When NiAs-type BaO (-0.5% biaxial strain parallel to (0001)) is calculated with PBE0+SOC, the computed minimum direct energy gap is 4.561 eV. When unstrained BaO (NaCl type, Fm-3m) is measured, the smallest direct gap is 3.98 eV (single crystal, 2 K, direct gap at X point). When intermetallic Ba₃SrBi₂ in Immm (+1.5% biaxial strain parallel to (010)) is calculated with r²SCAN+rVV10, the near-Fermi-level density of states (DOS, window half-width ≈ 0.2 eV) is 0.370 states/eV per atom. When Li₂ClI in R3̄m (-3.6% biaxial strain parallel to (101̄0)) is calculated with DFT-PBE, the E(ε) − E(0) is 6.989 meV/atom and the half-trace of the in-plane stress tensor (compression negative) is -1.291 GPa. When intermetallic LaGa₂ in P6/mmm (-0.75% biaxial strain parallel to (0001)) is calculated with PET-OMat-S (machine-learned potential), the E(ε) − E(0) is 1.139 meV/atom and the half-trace of the in-plane stress tensor (compression negative) is -1.017 GPa. When SrCoNO₂ in P4/mmm is calculated with PET-OMat-S (machine-learned potential), the bulk modulus is 110 GPa. We ran DFT (LDA) on VMoS2Te2 in P-6m2 and found that its volume is 19.3 A^3/atom. We ran SCAN on BaAlSiH in P3m1 (-2.4% biaxial strain parallel to (0001)) (remark: without LO-TO splitting) and found that its maximum zone-center phonon frequency (no LO-TO splitting) is 1287 cm^-1. When rock salt TiN in Fm3̄m is calculated with DFT-PBE, the c44 is 164.5 GPa. Experiment gives TiN (Fm-3m) a C44 of 163 GPa (cubic). When ScYAlN₃ (scandium yttrium aluminum nitride) in P3m1 is calculated with DFT-PBEsol, the ΔHf is -1.63 eV atom⁻¹. When CdZn₂S₂Te in Imm2 (lattice parameters set to MgZn₂S₂Te values) is calculated with PBEsol+D3, the computed minimum direct energy gap is 0.647 eV. We ran DFT-PBEsol on intermetallic Co₃Ni in P6̄m2 and found that its net magnetic moment μ is 1.37 μB/atom. When Ti₂Se₃Te in P3m1 (-1% biaxial strain parallel to (0001)) is calculated with PBE+D3(BJ), the DOS at the Fermi level is 0.489 states/eV per atom, the E(ε) − E(0) is 1.670 meV/atom and the half-trace of the in-plane stress tensor (compression negative) is -1.059 GPa. We ran DFT-r2SCAN on MgSnGe₂As₄ in Cm and found that its average first-shell bond length around the As site is 2.587 Å. We ran revTPSS on YAl5N6 in P-3m1 and found that its computed energy band gap is 0.19 eV. When W3MoS6Se2 in P3m1 (+3% uniaxial strain along [11-20], other dimensions held) is calculated with PBE+D3(BJ), the average nearest-neighbor distance is 2.425 Å, the shortest W–neighbor distance in the first coordination shell is 2.404 Å and the maximum distance from W to its first-shell neighbors is 2.540 Å. When Si₂CGe in Cm (+1% [100] uniaxial strain) is calculated with DFT-r2SCAN, the volume is 14.7 A^3/atom. When rhombohedral CsGeCl₃ in R3m (+1.5% biaxial strain parallel to (0001)) is calculated with DFT-PBE (remark: doubtful), the mean high-frequency relative permittivity is 3.581 and the isotropically averaged refractive index n(λ → ∞) is 1.892. When GeSi₃O₈ in P3 is calculated with PET-OMAD-S (machine-learned potential), the volume is 16.3 A^3/atom. We ran DFT (LDA) on MoSSe in P6̄m2 (+0.75% biaxial strain parallel to (0001)) (remark: without LO-TO splitting) and found that its maximum zone-center phonon frequency (no LO-TO splitting) is 460 cm^-1. As measured, MoSSe (P3m1) has a highest zone-centre phonon of 442 cm⁻¹ (film, 1 layer, 10 K, Raman). When Sc₅In₂N₇ (scandium indium nitride) in C2/m is calculated with MACE-MPA-0 (machine-learned potential) (remark: without LO-TO splitting), the maximum zone-center phonon frequency (no LO-TO splitting) is 602 cm^-1. When rhombohedral Bi₂Se₃ in R3̄m is calculated with r²SCAN+rVV10, the volume is 29.1 A^3/atom. In the lab, it shows a volume of 28.38 Å³/atom (diffraction). When C15 Laves phase BaPd₂ in Fd3̄m (lattice parameters set to BaRh₂ values) is calculated with DFT-PBEsol, the average nearest-neighbor distance is 2.902 Å and the mean Pd-site bond distance (CN = 6) is 2.744 Å. We ran DFT-PBE on Mo2RhPtAl4 in R-3m (at 12 GPa) and found that its volume is 13.7 A^3/atom. We ran GFN1-xTB (tight binding) on NbSSe in P6̄m2 and found that its near-Fermi-level density of states (DOS, window half-width ≈ 0.2 eV) is 1.506 states/eV per atom. We ran DFT-PBEsol on an ultrathin sheet of SnSSe (under an in-plane biaxial strain of -2%) and found that its minimum optical phonon frequency ω_min at the Γ point (imaginary modes negative) is 135.3 cm^-1. We ran GFN1-xTB (tight binding) on diamond-cubic Ge in Fd-3m and found that its volume is 24.4 A^3/atom. Measurements on it find a volume of 22.64 Å³/atom (298 K, diffraction). We ran DFT (LDA) on intermetallic GaAl in R3̄m (-3% biaxial strain parallel to (101̄0)) and found that its volume is 16.3 A^3/atom. When SrAl₂Te₄ (strontium aluminum telluride) in I422 (lattice parameters set to BaAl₂Te₄ values) is calculated with PET-OMat-S (machine-learned potential), the Hill-averaged shear modulus GH is 9.01 GPa, the Hill Young's modulus EH is 22.76 GPa, the c11 is 19.53 GPa, the c12 is 14.41 GPa, the c13 is 7.83 GPa and the c33 is 50.93 GPa. When ZrMoP₂ (zirconium molybdenum phosphide) in Imm2 (+0.5% [001] uniaxial strain) is calculated with DFT-r2SCAN, the near-Fermi-level density of states (DOS, window half-width ≈ 0.2 eV) is 0.237 states/eV per atom. When MoCrS₄ (molybdenum chromium sulfide) in P6̄m2 (+2.4% biaxial strain parallel to (0001)) is calculated with PBE+D3(BJ), the minimum optical phonon frequency ω_min at the Γ point (imaginary modes negative) is 35.79 cm^-1. When Ba₂SO in P4/mmm is calculated with vdW-DF-C09, the ΔHf is -2.47 eV atom⁻¹. We ran AM05 on TiSiO₄ in P6̄m2 (+1% [112̄0] uniaxial strain) and found that its computed energy band gap is 3.82 eV.